When NiZrNb2O8 (space group P2) is calculated with DFT-r2SCAN, the net moment is 0.17 μB per atom.
We ran non-SCC DFTB+LJ (tight binding) on hexagonal BN (uniaxial [0001] strain of -1.5%) (remark: doubtful) and found that its hole mass (harmonic mean over directions) is 0.944 m_e.
In experiments on NiTe (P63/mmc), the volume is 18.15 Å³/atom (diffraction). When NiTe (space group R3m) is calculated with DFT-PBEsol, the volume is 18.4 Å³ per atom.
When Co2Pd (space group P-3m1) (-2% isotropic strain within the (0001) plane) is calculated with MEAM (force field), the lowest optical phonon at the zone centre (negative if imaginary) is 150.0 cm⁻¹.